r²SCAN+D3(BJ) predicts that Ba3SrI4Br4 [#6] has an electron effective mass of 0.53 m_0. HSE03 predicts that Sc2Te [P4/nmm] (remark: doubtful: it relaxed to a cell whose proportions differ from the given one's by over 8%) has a lowest zone-center optical phonon frequency (negative if imaginary) of 56.84 1/cm. PBEsol+D3 gives CaAgLaGa [#216] a density of states within about 0.2 eV of the Fermi energy of 0.667 states/eV per atom and an average Fermi velocity of 4.299 10⁵ m/s. MACE-MPA-0 (machine-learned potential) gives ZrPdIn [#63] an arithmetic mean of the Voigt and Reuss shear moduli of 31.18 GPa, a Young's modulus (Voigt–Reuss–Hill average) of 84.41 GPa, a Voigt-Reuss-Hill Poisson ratio ν_VRH of 0.354, a speed of sound (longitudinal, polycrystalline) of 3.960 km s⁻¹, an isotropic aggregate VS of 1.884 km s⁻¹ and a θD^el of 233.7 K. PET-MAD-S 1.6 (machine-learned potential) predicts that Ra3Sr2CaSe3Te3 [#8] has a bulk modulus B0 of 34 GPa. r²SCAN predicts that wurtzite ZnTe [P63mc] (+4.5% uniaxial strain along [0001], other dimensions held) has a ⟨dNN⟩ of 2.673 Å, a min. Te–1NN distance of 2.673 Å and a longest Te–X distance (X = first-shell neighbor) of 2.737 Å. HSE03 predicts that CuNiZn2 [#123] has a V/N of 12.4 Å³ per atom. mBEEF predicts that Ca4ClF3At4 [#121] has a calculated band gap of 3.99 eV. SevenNet-l3i5 (machine-learned potential) gives Ta2IrAl3 [#194] a ΔHf of -0.61 eV/atom. PBEsol predicts that YAuP [#187] has a θD^el of 294.1 K. HSE06+D3(BJ) predicts that bismuth sulfide [#14] has a calculated direct band gap of 1.215 eV. In the lab, Bi2S3 (Pnma) shows a smallest direct gap of 1.7 eV (electrodeposited film). HSE06 gives rocksalt indium nitride [#225] a V/N of 12.5 Å³ per atom. As measured, InN (P63mc) has a volume of 15.39 Å³/atom (diffraction).